Calculated properties

| Compound | Space group | System | Functional | Remark | Calculated energy gap [eV] | experimental value |
|---|---|---|---|---|---|---|
| monoclinic PtLi2K2O4 | C2/m, monoclinic | +0.5% strain applied along the [001] axis | DSH | - | 4.8 | - |
| monoclinic AlScPAs | Cc, monoclinic | - | r2SCAN50 | - | 4.2 | - |
| tetragonal Ga7As6Bi | I-4m2, tetragonal | - | HISS | - | 0.8 | - |
| FrKI2 | R-3m | +3% biaxial strain in the (0001) plane | r2SCAN+rVV10 | - | 4.0 | - |
| B7N4P3 | I-4m2 | at 4.5 GPa | PBEsol+D3(BJ) | - | 0.6 | - |
| trigonal Sn3SSe5 | P3m1, trigonal | - | rVV10 | - | 0.3 | Sn3SSe5 (alloy, P-3m1): optical gap = 1.41 eV (300 K, piezoreflectance) |
| hexagonal MoSi2 | - | applied [1-100]–[0001] shear of +5.4% | HSE06 | - | 0.4 | - |
| tetragonal ZnMg2O3 | I4/mmm, tetragonal | -1.2% strain applied along the [110] axis | HSE06 | - | 4.3 | - |
| monoclinic Hg2CdMgSe4 | Pm, monoclinic | lattice parameters set to MgCdHg2S4 values | HSE06 | doubtful: a control may not isolate what it is meant to, or may not be quite as described | 1.5 | - |
| rhombohedral NiPd2Ge4 | R-3m, rhombohedral | - | PBEsol | - | 0.0 | - |
| L12 SnNi3 | Pm-3m, cubic | - | PBEsol+DMFT | - | 0.0 | SnNi3 (P63/mmc): band gap = 0 eV (a metal, no gap) |
| cubic AlZnMgBa | F-43m, cubic | under 1.5 GPa | WC | - | 0.0 | - |
| hexagonal ScYLa2O6 | P-6m2, hexagonal | - | DD-PBE0+SOC | - | 4.0 | - |
| Sc2InAlN4 | P3m1 | - | r2SCANh | - | 2.8 | - |
| rhombohedral ZnRb4Sb2 | R-3m, rhombohedral | lattice parameters set to K4ZnSb2 values | DD-RSH-CAM | - | 2.0 | - |
| monoclinic AuAgNa2F4 | Pm, monoclinic | - | HSE06 | doubtful | 0.4 | - |
| tetragonal Mg4SeTe3 | I-42m, tetragonal | - | HSE06 | - | 3.1 | - |
| rhombohedral CdAuNiSr | R3m, rhombohedral | - | HSE06 | - | 0.0 | - |
| monoclinic Ta2AlLaO8 | P2/m, monoclinic | - | LDA | - | 2.4 | - |
| rhombohedral Ag8SF6 | R-3, rhombohedral | +1.5% (10-10) biaxial strain | r2SCANh+SOC | - | 1.0 | - |
| monoclinic RhTeS2 | C2/m, monoclinic | +2.4% (001) biaxial strain, out-of-plane dimension fixed | N12 | - | 0.0 | - |
| tetragonal ErTeF | P4/nmm, tetragonal | - | HSE12s | - | 0.0 | - |
| tetragonal AgScS2 | P-42_1m, tetragonal | lattice parameters set to ScAgSe2 values | DD-r2SCANH | - | 1.7 | - |
| Mg2La2Li2Si3Ge | C2 | - | HISS | - | 0.0 | - |
| monoclinic ZnHg3SeS2Te | Cm, monoclinic | - | HSE06 | - | 0.5 | - |
| trigonal Mg2SrN2 | P-3m1, trigonal | -0.75% strain applied along the [1-100] axis | AM05 | - | 1.8 | - |
| Cd4SnSe2Te3 | R3m | - | LDA | - | 0.0 | - |
| triclinic Au2InAsS4 | P1, triclinic | - | GW (G0W0@PBE) | - | 1.7 | - |
| rhombohedral Sn3Ge7 | R3m, rhombohedral | - | LDA | - | 0.0 | - |
| orthorhombic Si2Te | Cmcm, orthorhombic | under 4 GPa | HSE06 | - | 0.0 | - |
| trigonal Al2Ta3Ti3C4 | P-3m1, trigonal | - | HSE06 | - | 0.0 | - |
| tetragonal BVO4 | I-4, tetragonal | - | AM05 | - | 2.9 | - |